{"compound": "TaTi3C2N2", "space_group": "P3m1", "method": "rev-vdW-DF2", "electronic DOS in a window of about ±0.2 eV centered on the Fermi energy [states/eV per atom]": 0.362}
{"compound": "CaB2SnO6", "space_group": "R-3c", "method": "HSE06", "calculated energy band gap [eV]": 5.9}
{"compound": "ScGa4AlSb6", "space_group": "P3m1", "method": "r2SCAN", "calculated density [g/cm3]": 4.977, "average nearest-neighbor distance ⟨d_NN⟩ [Å]": 2.675, "a [Å]": 4.366, "c-axis lattice parameter [Å]": 21.85, "average distance from the Sc site to its 4 nearest neighbors [Å]": 2.829}
{"compound": "Mo5W4", "space_group": "P-3m1", "method": "PBEsol", "electronic DOS in a window of about ±0.2 eV centered on the Fermi energy [states/eV per atom]": 0.521}
{"compound": "RbBe4As3", "space_group": "P4/mmm", "method": "SCAN", "calculated direct gap E_g,dir [eV]": 1.111}
{"compound": "Au2SnCuIn2", "space_group": "C2", "method": "HSE06", "remark": "doubtful: it includes the strain energy of another functional's geometry", "formation energy from the elements [eV/atom]": 0.0}
{"compound": "MnFe2Co3", "space_group": "P4/mmm", "method": "MEAM (force field)", "min. optical phonon freq. at Γ (imag. as negative) [cm⁻¹]": 145.8}
{"compound": "calcium nickel nitride (CaNiN)", "space_group": "P42/mmc", "method": "PBEsol", "average volume per atom [Å³/atom]": 14, "experimental value": "volume = 14.98 Å³/atom (diffraction)"}
{"compound": "Li5HF4", "space_group": "R-3m", "method": "HSE06", "calculated energy band gap [eV]": 6.5}
{"compound": "CdMg3S3Se", "space_group": "R3m", "method": "PBEsol", "remark": "without LO-TO splitting", "highest Γ-point phonon frequency [cm⁻¹]": 374}
{"compound": "LaIrIn5", "space_group": "P4/mmm", "method": "r2SCAN", "intrinsic resistivity at 300 K [μΩ cm]": 15}
{"compound": "NbIrPb", "space_group": "F-43m", "method": "AK13", "remark": "doubtful", "relative permittivity ε_r (electronic contribution, averaged over directions)": 24.29, "isotropically averaged refractive index n(λ → ∞)": 4.929}
{"compound": "Fr2AgBiCl6", "space_group": "Fm-3m", "method": "HSE06", "calculated energy band gap [eV]": 2.9}
{"compound": "YPd2Al", "space_group": "P63/mmc", "method": "optB86b-vdW", "average volume per atom [Å³/atom]": 19}
{"compound": "GdOBr", "space_group": "P4/nmm", "method": "HSE06", "average volume per atom [Å³/atom]": 22}
{"compound": "TaS2IBr", "space_group": "P-1", "method": "MACE-MPA-0+D3(BJ) (machine-learned potential)", "shear modulus (VRH average) [GPa]": 16.19, "polycrystalline Young's modulus (Hill) [GPa]": 42.00, "ν_H": 0.297}